Calculated properties

[rigid-ion Morse (force field)] BaSr2ZnSi2O8 (space group P-3m1, #164): C44 = 38.43 GPa, νH = 0.283, vL (polycrystal) = 5.567 km/s, isotropic aggregate VS = 3.064 km/s, elastic-constant Debye temperature TD = 427.5 K
[DFT-PBEsol] LiRuF6 (space group P312, #149): C44 = 13.62 GPa, maximum spin magnetic moment on a single atom = 1.716 μ_B, νH = 0.257, vL (polycrystal) = 3.557 km/s, isotropic aggregate VS = 2.034 km/s, elastic-constant Debye temperature TD = 292.7 K
[MACE-MPA-0+D3(BJ) (machine-learned potential)] BaMgC2O6 (space group R-3): C44 = 22.02 GPa, νH = 0.304, vL (polycrystal) = 5.448 km/s, isotropic aggregate VS = 2.891 km/s, elastic-constant Debye temperature TD = 414.8 K
[DFT-PBEsol] CsLi2LaI6 (space group R3, #146): C44 = 3.73 GPa, highest Γ-point phonon frequency of the simulation cell = 218.1 cm^-1, νH = 0.331, vL (polycrystal) = 2.064 km/s, isotropic aggregate VS = 1.038 km/s, elastic-constant Debye temperature TD = 102.7 K
[DFT-HSE06] Ta2WCu (space group Fm-3m, #225): C44 = 84.25 GPa, νH = 0.364, vL (polycrystal) = 4.435 km/s, isotropic aggregate VS = 2.051 km/s, elastic-constant Debye temperature TD = 272.0 K
[PET-OMat-S (machine-learned potential)] Zn6HgS6Se (space group R3m, #160): C44 = 26.86 GPa, νH = 0.296, vL (polycrystal) = 4.654 km/s, isotropic aggregate VS = 2.507 km/s, elastic-constant Debye temperature TD = 299.5 K
[PET-OMat-S (machine-learned potential)] CrMn2Ni (space group P4/mmm, #123): C44 = 81.97 GPa, νH = 0.235, vL (polycrystal) = 4.198 km/s, isotropic aggregate VS = 2.469 km/s, elastic-constant Debye temperature TD = 354.1 K
[PET-OMat-S (machine-learned potential)] LuSc2S3 (space group P-3m1, #164): C44 = 70.03 GPa, νH = 0.330, vL (polycrystal) = 5.250 km/s, isotropic aggregate VS = 2.645 km/s, elastic-constant Debye temperature TD = 334.5 K
[PET-OMAD-S (machine-learned potential)] Pt2SSe (space group P-4m2): C44 = 19.48 GPa, νH = 0.404, vL (polycrystal) = 3.726 km/s, isotropic aggregate VS = 1.495 km/s, elastic-constant Debye temperature TD = 186.5 K
[PET-MAD-S 1.6 (machine-learned potential)] NbHfC (space group P3m1, #156) (remark: doubtful: the cell is unstable against strain in DFT): C44 = 43.11 GPa, νH = 0.309, vL (polycrystal) = 5.014 km/s, isotropic aggregate VS = 2.635 km/s, elastic-constant Debye temperature TD = 355.9 K
[DFT (LDA)] CaCu2Se2 (space group P-3m1, #164): C44 = -9.77 GPa
[EAM (force field)] Mg2NiAu3 (space group R-3m, #166): C44 = 32.06 GPa, νH = 0.357, vL (polycrystal) = 3.819 km/s, isotropic aggregate VS = 1.800 km/s, elastic-constant Debye temperature TD = 231.5 K
[DFT-PBEsol] Cs2KAlH6 (space group Fm-3m): C44 = 16.81 GPa, νH = 0.206, vL (polycrystal) = 3.743 km/s, isotropic aggregate VS = 2.278 km/s, elastic-constant Debye temperature TD = 293.5 K
[DFT-HSE06] Ba2SrSc (space group F-43m, #216): C44 = 14.92 GPa, νH = 0.218, vL (polycrystal) = 2.818 km/s, isotropic aggregate VS = 1.692 km/s, elastic-constant Debye temperature TD = 153.0 K
[PET-OMat-S (machine-learned potential)] Mg4PtPdGe2 (space group P-6m2, #187): C44 = 39.51 GPa, νH = 0.274, vL (polycrystal) = 4.744 km/s, isotropic aggregate VS = 2.647 km/s, elastic-constant Debye temperature TD = 334.0 K
[DFT-r2SCAN] Fe3Al2Ge (space group P-3m1) (remark: doubtful): C44 = -651.7 GPa, maximum spin magnetic moment on a single atom = 1.121 μ_B
[SevenNet-l3i5+D3(BJ) (machine-learned potential)] BaSn2N2 (space group R-3m, #166): C44 = 6.22 GPa, νH = 0.385
[PET-MAD-S 1.6 (machine-learned potential)] NaInSnF6 (space group P312, #149): C44 = 8.02 GPa, νH = 0.382, vL (polycrystal) = 2.984 km/s, isotropic aggregate VS = 1.305 km/s, elastic-constant Debye temperature TD = 166.3 K
[PET-OMat-S (machine-learned potential)] TaIrPtNi (space group I-4m2, #119): C44 = 137.2 GPa, νH = 0.314, vL (polycrystal) = 4.772 km/s, isotropic aggregate VS = 2.487 km/s, elastic-constant Debye temperature TD = 338.9 K
[Stillinger-Weber (force field)] Hg5STe4 (space group R3m): C44 = 13.97 GPa, νH = 0.350, vL (polycrystal) = 2.879 km/s, isotropic aggregate VS = 1.384 km/s, elastic-constant Debye temperature TD = 146.3 K
[DFT-PBEsol] AgHg2InTe4 (space group I-42m): C44 = 20.56 GPa, νH = 0.351, vL (polycrystal) = 2.992 km/s, isotropic aggregate VS = 1.433 km/s, elastic-constant Debye temperature TD = 148.5 K
[PET-OMat-S+D3(BJ) (machine-learned potential)] AuAlTe2 (space group R-3m): C44 = 2.44 GPa, νH = 0.391
[GFN1-xTB (tight binding)] Ga2Al2BAs5 (space group R3m): C44 = 26.93 GPa, νH = 0.318, empirically estimated Vickers hardness = 4.608 GPa, vL (polycrystal) = 4.979 km/s, isotropic aggregate VS = 2.573 km/s, elastic-constant Debye temperature TD = 311.6 K
[rev-vdW-DF2] PtGe2 (space group Fm-3m, #225): C44 = 9.12 GPa, νH = 0.444, vL (polycrystal) = 3.590 km/s, isotropic aggregate VS = 1.140 km/s, elastic-constant Debye temperature TD = 145.0 K
[MACE-MPA-0 (machine-learned potential)] Cu2SnGaP4 (space group I-4, #82): C44 = 26.27 GPa, νH = 0.368
[SevenNet-l3i5+D3(BJ) (machine-learned potential)] Bi4As2Se3 (space group P-3m1, #164): C44 = 31.78 GPa, νH = 0.314
[DFT-PBEsol] PdSn2 (space group Fm-3m): C44 = 21.10 GPa, νH = 0.388, vL (polycrystal) = 3.812 km/s, isotropic aggregate VS = 1.632 km/s, elastic-constant Debye temperature TD = 195.2 K; vs experimental value: PdSn2 (tetragonal, I41/acd): Debye temperature = 172.2 K (calorimetric, low-temperature heat capacity)
[SevenNet-l3i5 (machine-learned potential)] Zr2MoAg (space group P4/mmm, #123) (remark: doubtful: it relaxed to a cell whose proportions differ from the given one's by over 8%): C44 = 25.56 GPa, νH = 0.407, vL (polycrystal) = 4.240 km/s, isotropic aggregate VS = 1.678 km/s, elastic-constant Debye temperature TD = 208.6 K
[PET-MAD-S 1.6 (machine-learned potential)] Mg2HgZnS4 (space group P-4m2): C44 = 30.40 GPa, νH = 0.343, vL (polycrystal) = 4.705 km/s, isotropic aggregate VS = 2.298 km/s, elastic-constant Debye temperature TD = 271.5 K
[SevenNet-0 (machine-learned potential)] ZrTa2Ti3 (space group P4/mmm) (remark: doubtful: it relaxed to a cell whose proportions differ from the given one's by over 8%): C44 = 4.47 GPa, νH = 0.475, vL (polycrystal) = 3.848 km/s, isotropic aggregate VS = 0.835 km/s, elastic-constant Debye temperature TD = 107.4 K
[PET-OMat-S (machine-learned potential)] Mo2Cr3Fe (space group R-3m, #166): C44 = 57.22 GPa, νH = 0.357, vL (polycrystal) = 5.993 km/s, isotropic aggregate VS = 2.823 km/s, elastic-constant Debye temperature TD = 404.0 K
[PET-OMAD-S+D3(BJ) (machine-learned potential)] GaBNAs (space group P-6m2, #187): C44 = 1.94 GPa, νH = 0.311